DFT results

## AgCN (space group #160), -1% biaxial strain in the (11-20) plane
HSE06+D3 results
V/N: 20 Å3/atom

## O₇Sr₂V₂ (space group #12)
GGA-PBEsol results
calculated minimum direct band gap: 3.425 eV
measured: O7Sr2V2 (P-1): band gap = 2.97 eV (powder, UV-visible absorption edge)

## C3H12AlN (space group R3m), at 3 GPa
optB88-vdW results
remark: doubtful
directionally averaged hole effective mass (harmonic mean): 2.410 m_0

## EuPd (space group #63)
optPBE-vdW results
calculated band-gap energy: 0.0 eV

## rock-salt NbC (space group Fm-3m), +1.12% shear strain between [110] and [001]
GGA-PBEsol results
remark: doubtful: the differences between the cells may be largely numerical noise or rounding
density of states within about 0.2 eV of the Fermi energy: 0.359 states/eV per atom
Fermi-surface average of vF: 8.161 10⁵ m/s

## PdS₅ (space group #12)
GGA-PBEsol results
remark: doubtful: the gap is so narrow that the bands may be inverted
me*: 0.29 m_0

## C₂SiSn (space group #25)
rev-vdW-DF2 results
remark: doubtful
Fermi-surface average of vF: 6.469 10⁵ m/s

## Fe4Pt3Mn (space group Pmmm)
PBEsol+DMFT results
largest long-lived d-shell local moment in the paramagnetic state: 3.297 μB
maximum short-time (τ = 0) d-shell moment: 3.532 μB

## Cu₃Ga₂Pt₂ (space group #160)
SOGGA11 results
remark: doubtful: it includes the strain energy of another functional's geometry
E_f: -0.1 eV/atom

## AlO₄Ta (space group #63)
r²SCAN results
mass per unit volume: 6.377 g/cm³
average distance from each atom to its closest neighbor: 1.852 angstrom
unit-cell edge length a: 5.651 angstrom
lattice parameter b: 8.537 angstrom
c lattice constant: 5.871 angstrom
mean bond length between the Ta site and its 4 nearest neighbours: 1.863 angstrom
measured: AlO4Ta (alumotantite, Pbcn): density = 7.47 g/cm³

## TlAsP2S6 (space group P21)
MN15 results
calculated band-gap energy: 4.1 eV

## RbScHf2O6 (space group P4/mmm)
GGA-PBEsol results
E_f: -3.1 eV/atom